crystal	symmetry	system	functional	remark	result	observed
intermetallic CoBi	#194	-	PET-OMAD-S (machine-learned potential)	-	elastic constant C44 81.18 GPa; Poisson's ratio (Hill average) 0.289; longitudinal speed of sound in a polycrystal 3.914 km/s; transverse speed of sound in a polycrystal 2.131 km/s; elastic Debye temperature 270.1 K	-
vanadium platinum nitride (V3PtN)	#221	-	BEEF-vdW	-	volume 12.2 Å³/atom	-
intermetallic PtIr2Cu3	#187	biaxial ε∥ = +1.5%, (0001) plane	DFT (PBEsol)	without LO-TO splitting	top optical phonon 244 cm-1	-
S1 Te2 Zn3	#186	-	DFT (r2SCAN)	-	lowest optical phonon at the zone centre (negative if imaginary) 28.20 cm⁻¹; mean lattice thermal conductivity at 300 K 6.802 W/(m K); lattice thermal conductivity across the c axis at 300 K 7.146 W/(m K); lattice thermal conductivity along the c axis at 300 K 6.115 W/(m K); mean lattice thermal conductivity at 300 K with a single isotope of each element 6.985 W/(m K)	-
Cs2AcLaSe4	P2/m	-	B3PW91	-	calculated band gap 3.50 eV	-
Ga2 Se2 Te1	#109	uniaxial strain ε = +0.5% along [001]	DFT (PBEsol)	-	energy relative to the unstrained cell 0.081 meV/atom; uniaxial stress, positive in tension 0.182 GPa	-
tin hafnium oxide (SnHfO3)	#167	-	DFT (PBEsol)	-	energy of formation -2.49 eV/atom	-
ordered Zr2Sn0.75Ge0.25	#107	-	PET-OMat-S (machine-learned potential)	-	volume 22.4 Å³/atom	-
intermetallic Y2Rh2Cu	#71	-	HSEsol	-	calculated band gap 0.00 eV	-
I5 Rb2 S1 Ta1	#107	-	OFR2	-	volume 38.3 Å³/atom	-
ordered In0.5Ga0.5N	#156	at p = 3 GPa	DFT (r2SCAN)	-	lowest optical phonon at the zone centre (negative if imaginary) 104.0 cm⁻¹; mean lattice thermal conductivity at 300 K 89.02 W/(m K); lattice thermal conductivity across the c axis at 300 K 97.41 W/(m K); lattice thermal conductivity along the c axis at 300 K 72.24 W/(m K); mean lattice thermal conductivity at 300 K with a single isotope of each element 93.58 W/(m K)	-
aluminum phosphide	#136	biaxial ε∥ = -3%, (100) plane	DFT (PBEsol)	-	lowest optical phonon at the zone centre (negative if imaginary) 57.51 cm⁻¹; mean electronic relative permittivity 8.336; long-wavelength refractive index (mean over directions) 2.887	unstrained AlP (F-43m): electronic permittivity 7.54; unstrained AlP (zincblende, F-43m): refractive index 3 (at 500 nm)
Cl2 H1 K1	#166	fixed TlHCl2 cell	DD-r2SCANH+SOC	-	calculated band gap 9.16 eV	-
cobalt platinum silicide (CoPtSi4)	#123	-	PET-OMAD-S (machine-learned potential)	-	bulk modulus 166 GPa	-
Hf1 S4 Se1	#2	-	rVV10	-	volume 22.5 Å³/atom	-
ordered Hg0.25Zn0.75Se0.25Te0.75	#38	-	DFT-LDA	-	bulk modulus 54 GPa	-
Al1 Ga3 N3 Sb1	#160	-	PET-OMat-S (machine-learned potential)	-	energy of formation -0.09 eV/atom	-
ordered BaSe0.25Te0.75	#65	biaxial ε∥ = -0.8%, (001) plane	DFT (r2SCAN)	-	energy relative to the unstrained cell 1.057 meV/atom; mean in-plane stress, positive in tension -0.507 GPa	-
barium rhodium oxide (BaRh2O6)	#162	-	DFT (PBEsol)	-	lowest optical phonon at the zone centre (negative if imaginary) 88.61 cm⁻¹	-
W2TiMoTe8	Pmm2	-	DFT-LDA	-	density of states within about 0.4 eV of the Fermi level 0.479 states/eV per atom	-
intermetallic NaBaHgBi	#216	-	PET-MAD-S 1.6 (machine-learned potential)	-	volume 34.0 Å³/atom	-
Ge1 N4 Si1 Sn1	#74	-	DFT (PBEsol)	-	longitudinal speed of sound in a polycrystal 8.461 km/s; transverse speed of sound in a polycrystal 5.080 km/s; elastic Debye temperature 765.9 K	-
CdHgS2	C2	-1.2% biaxial strain in the (010) plane	DFT (r2SCAN)	doubtful	mean electronic relative permittivity 7.847; long-wavelength refractive index (mean over directions) 2.801	-
In3GaSe2S2	Cm	-	DFT-LDA	-	lowest optical phonon at the zone centre (negative if imaginary) 45.94 cm⁻¹	-
silver mercury gallium telluride (AgHg2GaTe4)	#121	-	DFT-LDA	-	volume 30.7 Å³/atom	-
intermetallic AgHg2Ga	#160	-	hybrid DFT (HSE06)	-	calculated band gap 0.00 eV	-
yttrium carbide (Y3C)	#71	-	DFT-LDA	-	density of states within about 0.2 eV of the Fermi level 1.308 states/eV per atom; mean Fermi velocity 2.241 10⁵ m/s	-
tantalum tungsten molybdenum phosphide (TaWMo2P4)	#38	-	DFT-LDA	-	density of states within about 0.2 eV of the Fermi level 0.369 states/eV per atom	-
ordered SnSi1.5Ge0.5C2	#160	at p = 3 GPa	DFT (PBEsol)	-	lowest optical phonon at the zone centre (negative if imaginary) 62.99 cm⁻¹	-
L12 TaRh3	#221	uniaxial strain ε = -2.4% along [110]	r2SCAN+SOC	-	volume 14.2 Å³/atom	unstrained TaRh3 (Pm-3m): volume 14.38 Å³/atom (diffraction)
sodium dititanate	#12	-	r2SCAN+D3(BJ)-ATM	-	calculated smallest direct gap 3.641 eV	-
copper tin phosphide (CuSnP2)	#122	-	DFT (PBEsol)	-	volume 20.7 Å³/atom	-